compound & space group & system & lab value & method & volume [A^3/atom] \\
\hline
ordered W$_{0.5}$Mo$_{0.5}$O$_3$ & P2$_1$/m & ε$_{biax}$ = -1.5% in the (001) plane & - & SevenNet-0 (machine-learned potential) & 14.3 \\
γ-Fe$_2$O$_4$Si & - & ε$_{biax}$ = +3% in the (001) plane & unstrained Fe2O4Si (Fd-3m): volume 9.98 Å³/atom (296 K, diffraction) & PET-OMat-S (machine-learned potential) & 10.6 \\
MoSe$_9$W$_2$ & Cmmm & - & - & PET-OMAD-S (machine-learned potential) & 31.4 \\
SiZr & F-43m & - & SiZr (Cmcm): volume 17.49 Å³/atom (diffraction) & PET-MAD-S 1.6 (machine-learned potential) & 27.4 \\
β-Li$_3$O$_4$P & - & - & volume 9.72 Å³/atom (diffraction) & PBE & 9.9 \\
cubic AlLaO$_3$ & Pm-3m & - & volume 11.08 Å³/atom (diffraction) & PET-MAD-S 1.6 (machine-learned potential) & 10.8 \\
BrF$_2$NSc$_2$ & P-6m2 & - & - & PET-MAD-S 1.6 (machine-learned potential) & 14.9 \\
Li6SiCrO8 & Pm & - & - & PET-OMAD-S (machine-learned potential) & 10.2 \\